DFT results

In experiments on unstrained BaZnO2 (P3121), the volume is 17.00 Å³/atom (diffraction).
Task: estimate the PET-MAD-S 1.6 (machine-learned potential) result for BaZnO2 in P3121 (-2% uniaxial strain along [1-100]).
Answer: mean atomic volume 16.7 Å3/atom

Q: What does EAM (force field) give for tetragonal AuPd₃ in I4/mmm (at 4 GPa)?
A: The mean atomic volume is 15.0 Å3/atom.

Task: estimate the PBEsol result for tetragonal MoVNb₂ in P4/mmm.
Answer: mean atomic volume 15.8 Å3/atom

Q: What does r2SCAN give for tetragonal VZnAgO₄ in I4̄?
A: The mean atomic volume is 15.2 Å3/atom.